DFT results

Ga1 In2 N4 Y1 (Pmm2); DFT (PBE); computed band gap: 0.0 eV
SnSi3O8 (Cmmm); DFT (PBEsol); computed band gap: 3.4 eV
hexagonal GaN; r2SCAN+D3(BJ); computed band gap: 2.4 eV [experimental value: band gap = 3.39 eV (2H, 300 K)]
ordered InP0.4As0.6 (R3m); HSE03; computed band gap: 0.6 eV [experimental value: InP0.4As0.6 (alloy, F-43m): band gap = 0.79 eV (film, 77 K, photoluminescence)]